{"formula": "beta-silicon nitride", "sg": "#176", "case": "+1% [0001] uniaxial strain", "xc": "GGA-PBEsol", "lattice constant a [Å]": 7.613, "lattice parameter c [Å]": 2.940, "calculated density [g/cm³]": 3.157, "⟨d_NN⟩ [Å]": 1.737, "smallest first-neighbour distance of nitrogen [Å]": 1.734, "longest center-to-vertex distance in the N coordination polyhedron [Å]": 1.748, "measured": "unstrained Si3N4 (β, P63/m): a = 7.608, c = 2.91 Å, density 3170 kg/m³"}
{"formula": "tetradymite-type Sb₂SeTe₂", "sg": "#166", "case": "+2% biaxial (0001) strain at constant perpendicular cell length", "xc": "DFT-LDA", "remark": "without LO-TO splitting", "highest phonon wavenumber at q = 0 (without LO–TO splitting) [1/cm]": 174, "measured": "unstrained Sb2SeTe2 (rhombohedral tetradymite-type, R-3m): highest zone-centre phonon 168 cm⁻¹ (300 K, polarised micro-Raman)"}